Experiment gives EuSe (Fm-3m) a zone-centre LO phonon of 182 cm⁻¹ (cubic, 300 K, IR measurement). With optB86b-vdW, we obtain for rock-salt europium(II) selenide (remark: the same as without the splitting, since it is a metal in optB86b-vdW) a highest phonon at Γ with LO-TO splitting of 146 cm⁻¹.

As measured, AlO(OH) (Pmn21) has a shear modulus of 145.2 GPa (single crystal, Brillouin scattering). With revPBE+D3, we obtain for aluminium oxyhydroxide (space group Pmn2₁, orthorhombic) an isotropic shear modulus of 144 GPa, an isotropic Young's modulus of 335 GPa, an isotropic Poisson's ratio of 0.165, an elastic constant C11 of 406 GPa, an elastic constant C12 of 66.6 GPa and an elastic constant C13 of 90.1 GPa.